Calculated properties

Task: estimate the PBEsol result for B2 PdAl (Pm-3m) (+1.2% biaxial strain in the (001) plane) (remark: doubtful: the k-mesh, or the interpolation on it, may be too coarse).
Answer: volume 14.2 Å³ per atom

Q: What does LDA give for Ba3CaN2O (P4/mmm)?
A: The volume is 23.2 Å³ per atom.

Task: estimate the PET-MAD-S 1.6 (machine-learned potential) result for WPdPt (Cmcm) (+1.2% biaxial strain in the (100) plane).
Answer: volume 15.3 Å³ per atom

Task: estimate the PBEsol result for AuSnSb (P2_13).
Answer: volume 24.3 Å³ per atom

Task: estimate the r2SCAN+rVV10 result for CuNiO2 (C2/m) (-0.5% biaxial strain in the (001) plane) (remark: doubtful).
Answer: volume 9.4 Å³ per atom

Q: What does AM05 give for TaPt2Al (P4/mmm)?
A: The volume is 15.0 Å³ per atom.

Q: What does PBEsol give for ordered Mg0.75Zn0.25O (C2/m) (at 6 GPa)?
A: The volume is 9.1 Å³ per atom.

Q: What does MACE-MPA-0 (machine-learned potential) give for ZnPbF6 (R-3)?
A: The volume is 15.5 Å³ per atom.
Experimentally, ZnPbF6 (R-3) has a volume of 13.86 Å³/atom (diffraction).

Q: What does LDA+U give for Sc2ZnSiO6 (R3)?
A: The volume is 9.8 Å³ per atom.

Task: estimate the r2SCAN result for SrIr2As2 (I4/mmm).
Answer: volume 20.2 Å³ per atom

Task: estimate the r2SCAN result for ordered Sc0.5Al0.5N (P2/m).
Answer: volume 9.9 Å³ per atom

Task: estimate the PET-OMAD-S (machine-learned potential) result for delafossite AgAlO2 (R-3m) (at 12 GPa).
Answer: volume 10.3 Å³ per atom
Measurements on AgAlO2 (P63/mmc) at ambient pressure find a volume of 11.09 Å³/atom (diffraction).

Q: What does HSE06 give for LaPd2Sb (R-3m)?
A: The volume is 22.3 Å³ per atom.

Task: estimate the vdW-DF-cx result for ordered Ti0.5Hf0.5B (Amm2).
Answer: volume 11.7 Å³ per atom

Q: What does MACE-MPA-0+D3(BJ) (machine-learned potential) give for barium metaplumbate (C2/m)?
A: The volume is 17.9 Å³ per atom.
Experimentally, it has a volume of 15.47 Å³/atom (diffraction).

Task: estimate the PBEsol result for Rb2LiYI6 (Fm-3m).
Answer: volume 40.5 Å³ per atom

Task: estimate the HISS result for HfTiSi (P4/nmm).
Answer: volume 17.0 Å³ per atom

Q: What does B3LYP give for CdSbP (C2) (+1% uniaxial strain along [100])?
A: The volume is 29.0 Å³ per atom.

Task: estimate the MACE-MPA-0 (machine-learned potential) result for Ca3MnCuO5 (Imm2).
Answer: volume 13.0 Å³ per atom

Q: What does PBEsol+D3(BJ) give for ZnIn3AsTe4 (P1)?
A: The volume is 30.0 Å³ per atom.

Task: estimate the r2SCAN result for K3Nb2BiO9 (P-3m1).
Answer: volume 13.3 Å³ per atom

Q: What does HSE06 give for NaLi3Sr2Se4 (Cm)?
A: The volume is 24.4 Å³ per atom.

Q: What does MACE-MPA-0 (machine-learned potential) give for Cs3AuBr2 (Immm)?
A: The volume is 49.1 Å³ per atom.

Task: estimate the HSE06 result for Sc2PdAl3 (R-3m).
Answer: volume 17.5 Å³ per atom